Computed values

According to DFT (r2SCAN), FeBiO2F2 in C2/c, no. 15 has a maximum local spin moment of 4.180 μ_B.

According to PBE+U, sarcopside-type Ni3P2O8 in P2_1/c, no. 14 (pressure: 9 GPa) has a maximum local spin moment of 1.809 μ_B.

At the DFT-LDA level, HgMnSSe in Cm shows a maximum local spin moment of 3.938 μ_B.

At the PBE+U level, KNiVF6 (potassium nickel vanadium fluoride) in Imma, no. 74 shows a maximum local spin moment of 1.890 μ_B.

At the PBE+U level, Ni3Gd2GeSi in P2_1/c, no. 14 shows a maximum local spin moment of 6.960 μ_B.

At the DFT (r2SCAN) level, MnTe (manganese telluride) in P6_3/mmc, no. 194 (under biaxial strain of -0.5% in the (0001) plane) (remark: doubtful: the result may owe much to the strain of another method's geometry) shows a maximum local spin moment of 4.097 μ_B. Experimentally, MnTe (P63/mmc) has an ordered moment of 4.62 μB (for Mn, at 2 K, by neutron diffraction, on a single crystal).

According to PBE+U, Rb3GdB2O6 in Pnnm has a maximum local spin moment of 6.840 μ_B.

According to DFT (r2SCAN), V3MnAu4O12 (vanadium manganese gold oxide) in Cm, no. 8 has a maximum local spin moment of 4.040 μ_B.

At the DFT (r2SCAN) level, V2Li3SbO6 in C2/m, no. 12 shows a maximum local spin moment of 1.988 μ_B.

According to DFT (r2SCAN), LiNi3F7 (lithium nickel fluoride) in C2/c, no. 15 has a maximum local spin moment of 1.760 μ_B.

According to DFT (PBE), MnZnF4 (manganese zinc fluoride) in Cmmm, no. 65 has a maximum local spin moment of 4.575 μ_B.

At the DFT (PBEsol) level, LiVF3 (lithium vanadium fluoride) in R-3, no. 148 (under biaxial strain of +1% in the (0001) plane) shows a maximum local spin moment of 2.337 μ_B, an energy difference ΔE with respect to the unstrained lattice of 0.120 meV atom⁻¹ and a mean in-plane stress σ_∥ (positive = tensile) of 0.771 GPa.

According to PBE+U, Ca2NiAl3O8 (calcium nickel aluminum oxide) in P2_1, no. 4 has a maximum local spin moment of 2.110 μ_B.

According to rev-vdW-DF2, alpha-chromia (pressure: 10 GPa) has a maximum local spin moment of 2.556 μ_B. In the lab, Cr2O3 (corundum, R-3c) at ambient pressure shows an ordered moment of 2.76 μB (for Cr).

According to PBE+U, FeF3 (iron(III) fluoride) in Pm-3m, no. 221 (under biaxial strain of -0.8% in the (001) plane) has a maximum local spin moment of 4.491 μ_B, an energy difference ΔE with respect to the unstrained lattice of 2.181 meV atom⁻¹ and a mean in-plane stress σ_∥ (positive = tensile) of -2.230 GPa. Measurements on unstrained FeF3 (pyrochlore, Fd-3m) find an ordered moment of 3.32 μB (for Fe, neutron diffraction).

According to hybrid DFT (HSE06), ScCrO3 (scandium chromite) in R3c, no. 161 has a maximum local spin moment of 2.898 μ_B. In experiments on ScCrO3 (Pnma), the ordered moment is 2.7 μB (for Cr, 1.5 K, neutron powder diffraction).